{"compound": "TiFeNi2", "space_group": "I4/mmm", "method": "PBEsol+SOC", "magnetic moment per atom [μB/atom]": 0.6}
{"compound": "Ba₂UNiO₆", "space_group": "Fm-3m, No. 225", "method": "DFT-LDA", "magnetic moment per atom [μB/atom]": 0.2}
{"compound": "ZnMn₂CrO₆", "space_group": "R3, No. 146", "method": "vdW-DF-cx", "magnetic moment per atom [μB/atom]": 0.4}
{"compound": "TiCr2VC2", "space_group": "P63/mmc", "system": "on the lattice of TiCr2AlC2", "method": "r2SCAN meta-GGA", "remark": "doubtful", "magnetic moment per atom [μB/atom]": 0.1}
{"compound": "CrPt₂", "space_group": "Cm, No. 8", "method": "r2SCAN meta-GGA", "magnetic moment per atom [μB/atom]": 1.2}
{"compound": "Pd₆CoNi₂Sn₃", "space_group": "C2/m, No. 12", "method": "BLYP", "magnetic moment per atom [μB/atom]": 0.1}
{"compound": "Mg₂GdAg", "space_group": "I4/mmm, No. 139", "system": "at 4.5 GPa", "method": "DFT (PBEsol)", "magnetic moment per atom [μB/atom]": 0.0}
{"compound": "Ba₂CoZnO₂S₂", "space_group": "P3m1, No. 156", "system": "+3.6% biaxial strain in the (0001) plane, other dimensions held", "method": "LAK", "magnetic moment per atom [μB/atom]": 0.4}
{"compound": "Heusler Co2MnGa", "space_group": "Fm-3m", "system": "+2.4% biaxial strain in the (001) plane", "method": "DFT (PBEsol)", "magnetic moment per atom [μB/atom]": 1.0, "lab value": "unstrained Co2MnGa (L21, Fm-3m): saturation moment per atom 1.01 μB (spontaneous magnetisation at 4.2 or 5 K)"}
{"compound": "Cs₂NiGe₂O₆", "space_group": "C222₁, No. 20", "method": "PBE+U", "magnetic moment per atom [μB/atom]": 0.2}
{"compound": "Ba₂LaIrO₆", "space_group": "C2/m, No. 12", "system": "+1% biaxial strain in the (001) plane, other dimensions held", "method": "r2SCAN meta-GGA", "magnetic moment per atom [μB/atom]": 0.2}
{"compound": "TaFe₆Zn", "space_group": "P4/mmm, No. 123", "method": "WC", "magnetic moment per atom [μB/atom]": 1.4}
{"compound": "LiScPdNi", "space_group": "F-43m, No. 216", "system": "on the lattice of MgScPdNi", "method": "r2SCAN meta-GGA", "magnetic moment per atom [μB/atom]": 0.0}
{"compound": "HgMnSeTe", "space_group": "P3m1, No. 156", "method": "HSE06 hybrid DFT", "magnetic moment per atom [μB/atom]": 1.2}
{"compound": "RuCoCuAl", "space_group": "P4mm, No. 99", "system": "+1.5% shear strain between [001] and [110]", "method": "vdW-DF", "magnetic moment per atom [μB/atom]": 0.3}
{"compound": "AmO₂", "space_group": "P4₂/mnm, No. 136", "method": "r²SCAN-L", "magnetic moment per atom [μB/atom]": 1.7}
{"compound": "MnCoPtAl", "space_group": "F-43m, No. 216", "system": "+1% biaxial strain in the (110) plane, other dimensions held", "method": "TPSS", "magnetic moment per atom [μB/atom]": 1.3}
{"compound": "FePt", "space_group": "Amm2", "method": "r2SCAN meta-GGA", "magnetic moment per atom [μB/atom]": 1.7, "lab value": "FePt (P4/mmm): net moment 1.7 μB/atom"}
{"compound": "HfFe₂", "space_group": "Fd-3m, No. 227", "method": "PBEsol+SOC", "magnetic moment per atom [μB/atom]": 1.0, "lab value": "saturation moment per atom 1.12 μB (4.2 K, saturation magnetization)"}
{"compound": "TiMnPtIn", "space_group": "F-43m, No. 216", "method": "rSCAN", "remark": "doubtful", "magnetic moment per atom [μB/atom]": 0.7}
{"compound": "CrAg₃Te₄", "space_group": "P-43m, No. 215", "system": "on the lattice of CrAg3Se4", "method": "HSE06 hybrid DFT", "magnetic moment per atom [μB/atom]": 0.2}
{"compound": "Fe₂InGa₃Se₈", "space_group": "C2, No. 5", "system": "spins alternating (001) planes", "method": "MS-PBEl", "magnetic moment per atom [μB/atom]": 0.0}
{"compound": "La₄TiAsTe₂", "space_group": "P2/m, No. 10", "method": "DFT-LDA", "magnetic moment per atom [μB/atom]": 0.4}
{"compound": "VBiO3", "space_group": "Pm-3m", "method": "SCAN", "remark": "not the ground state", "magnetic moment per atom [μB/atom]": 0.4}